{"formula": "NiP2", "sg": "Pnnm", "measured": "NiP2 (C2/c): volume 14.50 Å³/atom (diffraction)", "xc": "DFT (r2SCAN)", "volume [Å³/atom]": 13.7}
{"formula": "BaNb2O6", "sg": "Pbam", "xc": "r2SCAN+rVV10", "energy of formation [eV/atom]": -3.18}
{"formula": "GeTe2S8O18F6", "sg": "P-1", "xc": "HSE06+D3", "net moment [μB/atom]": 0.00}
{"formula": "Ge3Ir2Te3", "sg": "R-3", "xc": "r2SCAN+rVV10", "density [g/cm³]": 9.03, "cohesive energy [eV/atom]": 4.73}